Calculated properties

r2SCAN gives GaCdY in P6<sub>3</sub>mc (pressure: 4 GPa) a volume of 21 Å³ per atom.

HSE06@PBE predicts that NaCaP in P-62m has a computed smallest direct gap of 2.287 eV.

vdW-DF-cx predicts that TiSi<sub>4</sub>C<sub>5</sub> in P3m1 has an energy of formation of -0.2 eV per atom.

r2SCAN predicts that SnGa<sub>6</sub>ZnN<sub>8</sub> in P-42m (remark: without LO-TO splitting) has a top optical phonon of 726 cm⁻¹.

HSE06 gives W<sub>3</sub>Ti<sub>3</sub>Ge<sub>2</sub>Si in P-62m a volume of 15 Å³ per atom.

r²SCAN+D3(BJ) gives TaBSe in R-3m a lowest optical phonon at the zone centre (negative if imaginary) of 93.86 cm⁻¹.

PBEsol predicts that SrCO<sub>3</sub> in R3m (biaxially strained by -0.75% in the (11-20) plane) has a computed smallest direct gap of 4.622 eV.

r2SCAN gives RbZnLuBr6 in P312 a computed band gap of 4.0 eV.

r2SCAN gives Pb<sub>2</sub>SiGe<sub>2</sub> in Cm an elastic Debye temperature of 210.5 K.

r²SCAN+rVV10 gives Al<sub>4</sub>CoMn<sub>5</sub>Fe<sub>2</sub> in I4mm an energy of formation of -0.2 eV per atom.

PBEsol predicts that Ag<sub>2</sub>SrSe<sub>2</sub> in P-3m1 has an elastic constant C13 of 39.47 GPa, an elastic constant C33 of 86.27 GPa, an elastic constant C44 of 10.12 GPa, a Poisson's ratio (Hill average) of 0.364, a longitudinal speed of sound in a polycrystal of 3.519 km/s and a transverse speed of sound in a polycrystal of 1.628 km/s.

PBEsol+D3 predicts that Al<sub>3</sub>P<sub>2</sub>As in P3m1 (uniaxially strained by +0.75% along [1-100]) has a computed smallest direct gap of 2.292 eV.

PET-MAD-S 1.6 (machine-learned potential) gives ordered Sn<sub>0.4</sub>Ge<sub>0.6</sub>S<sub>0.4</sub>Se<sub>0.6</sub> in R3m an energy of formation of -0.3 eV per atom.

r²SCAN+D4 predicts that ZnO (biaxially strained by -1.2% in the (10-10) plane) has an energy relative to the unstrained cell of 1.942 meV/atom and a mean in-plane stress, positive in tension of -2.099 GPa.

SOGGA11 predicts that WSe<sub>3</sub> in Pm-3m (biaxially strained by +0.8% in the (001) plane) has a volume of 31 Å³ per atom.

HSE06 predicts that Co<sub>2</sub>NiSiGe in P-6m2 has an elastic constant C33 of 377.4 GPa, an elastic constant C44 of 93.91 GPa, a Poisson's ratio (Hill average) of 0.338, a longitudinal speed of sound in a polycrystal of 6.263 km/s, a transverse speed of sound in a polycrystal of 3.102 km/s and an elastic Debye temperature of 454.7 K.

PBEsol predicts that MgIn2GeN4 in I-42m (-1.5% biaxial strain in the (100) plane) has a volume of 13 Å³ per atom.

HSE06 predicts that Ag2Cu3Al3 in R32 has a density of states within about 0.2 eV of the Fermi level of 0.239 states/eV per atom.

LDA gives ordered InTe<sub>0.5</sub>S<sub>0.5</sub> in Pmn2<sub>1</sub> (uniaxially strained by -1% along [001]) (remark: doubtful: it relaxed to a cell whose proportions differ from the given one's by over 8%) an energy relative to the unstrained cell of 0.694 meV/atom and a uniaxial stress, positive in tension of -0.825 GPa.

HSE06 gives PbZnTi<sub>2</sub> in P4/mmm an energy of formation of -0.1 eV per atom.

HSE06 predicts that ordered Cs<sub>0.5</sub>K<sub>0.25</sub>Rb<sub>0.25</sub>AuSe in Imm2 (uniaxially strained by -2% along [100]) has a computed smallest direct gap of 2.881 eV.

MACE-MPA-0 (machine-learned potential) predicts that RuNbK<sub>2</sub>O<sub>6</sub> in P4/mmm has a volume of 13 Å³ per atom.

In the lab, PbCsI3 (Pnma) shows a = 10.434, b = 4.79, c = 17.761 Å (293 K, diffraction, on the paper's own axes). HSE06 predicts that γ-PbCsI<sub>3</sub> in Pnma (uniaxially strained by -2.4% along [100]) has a lattice constant a of 10.56 Å, a lattice constant b of 4.895 Å, a lattice constant c of 18.22 Å, a density of 5.082 g/cm³, a mean distance to the nearest neighbour of 3.336 Å and a shortest distance from Cs to its first shell of neighbours of 3.951 Å.

PBEsol+SOC gives AgCu in Pm-3m (remark: doubtful) a mean Fermi velocity of 10.41 10⁵ m/s.